Within r²SCAN, Sc5AuS8 in F-43m is found to have a volume of 21.9 Å³/atom. MgGeP2O8 in C2/m (uniaxial [001] strain of -1%) was studied in SevenNet-0+D3(BJ) (machine-learned potential), where its volume equals 10.5 Å³/atom. Experiment gives CaS (Fm-3m) a volume of 23.03 Å³/atom (diffraction). Within MACE-MPA-0 (machine-learned potential), CaS in P63/mmc is found to have a volume of 23.7 Å³/atom. Br2ICl in C2/m was studied in DFT-LDA, where its volume equals 29.1 Å³/atom. HgCd3S2Te2 in P3m1 was studied in DFT-LDA, where its volume equals 28.6 Å³/atom. chalcopyrite ZnSiN2 (under 10 GPa pressure) was studied in SevenNet-0 (machine-learned potential), where its volume equals 10.1 Å³/atom. Within SCAN, antiperovskite Sr3SnO (uniaxial [001] strain of -0.8%) is found to have a volume of 27.0 Å³/atom. Within HSE, InGaSe2 in P-1 is found to have a volume of 28.6 Å³/atom. Within DFT-LDA, Ga2AlAsSb2 in P3m1 is found to have a volume of 26.2 Å³/atom. CdGeAs2 in C2 was studied in optB88-vdW, where its volume equals 27.1 Å³/atom. NiAu3 in P4/mmm was studied in r²SCAN, where its volume equals 15.7 Å³/atom. Within DFT-LDA, Al7P2Bi3Sb2 in R3m is found to have a volume of 26.8 Å³/atom. Within GGA-PBEsol, ZrTi3 in Cmcm is found to have a volume of 18.2 Å³/atom. YCuSnS3 in P21/m was studied in r²SCAN, where its volume equals 22.1 Å³/atom. Within HSE, VMnIn2 in F-43m is found to have a volume of 21.0 Å³/atom. Within GGA-PBEsol, In3SbSe2 in Fmmm is found to have a volume of 25.5 Å³/atom. Al3BP4 in Amm2 was studied in GGA-PBEsol, where its volume equals 18.1 Å³/atom. Hg4SSe3 in Cm was studied in r2SCAN+SOC, where its volume equals 28.4 Å³/atom. Within AM05, Pd5Pb in R32 is found to have a volume of 15.7 Å³/atom. Ca2PdAuP2 in P-6m2 was studied in rVV10, where its volume equals 21.0 Å³/atom. Within B3LYP, SrInO6I in P312 is found to have a volume of 15.2 Å³/atom. 2H-AuAlO2 in P63/mmc was studied in GGA-PBEsol, where its volume equals 11.1 Å³/atom. In the lab, TaCo3 (Pm-3m) shows a volume of 12.36 Å³/atom (diffraction). TaCo3 in Fmmm was studied in PET-OMat-S (machine-learned potential), where its volume equals 12.2 Å³/atom. Within GGA-PBEsol, Zn2Al in C2/m is found to have a volume of 15.0 Å³/atom.